AFQMC gives zinc blende SnC a volume of 16 Å³/atom.
DFT-PBEsol predicts that Al$_2$In$_5$As$_4$Sb$_3$ (R3m, rhombohedral) has a computed band gap of 0.0 eV.
DFT (LDA) gives Al2C (P-3m1) a density of states within about 0.2 eV of the Fermi level of 0.144 states/eV per atom.
DFT-HSE06 gives ordered Zr$_{0.75}$Hf$_{0.25}$O$_2$ (I$\bar{4}$2m, tetragonal) a computed band gap of 5.8 eV.
DFT (LDA) gives AuAg$_2$SbTe$_4$ (I$\bar{4}$2m, tetragonal) a density of states within about 0.2 eV of the Fermi level of 0.365 states/eV per atom.
DFT-r2SCAN gives triclinic CaGe$_2$O$_5$ a volume of 11 Å³/atom. Experimentally, it has a volume of 11.35 Å³/atom (diffraction).
DFT-PBEsol predicts that ordered NaSn$_{0.5}$Ge$_{0.5}$Br$_3$ (R3, rhombohedral) has an elastic constant C13 of 12.04 GPa, an elastic constant C33 of 23.68 GPa, an elastic constant C44 of 7.93 GPa, a Poisson's ratio (Hill average) of 0.338, a longitudinal speed of sound in a polycrystal of 2.363 km/s and a transverse speed of sound in a polycrystal of 1.168 km/s.
rev-vdW-DF2 predicts that BiSnAu (F$\bar{4}$3m, cubic) (remark: without LO-TO splitting) has a highest zone-center phonon frequency of 89 cm-1.
HSE12 gives W$_2$ZrS$_5$Se (Cm, monoclinic) (P = 1.5 GPa) a computed band gap of 0.0 eV.
optB88-vdW predicts that NbPt6Sn (P4/mmm) has a computed band gap of 0.0 eV.
PET-MAD-S 1.6+D3(BJ) (machine-learned potential) predicts that RhTlF$_6$ (R$\bar{3}$, rhombohedral) has a volume of 13 Å³/atom.
DFT-PBEsol gives AlIn$_5$ (C2/m, monoclinic) a lowest optical phonon at the zone centre (negative if imaginary) of 15.78 cm⁻¹.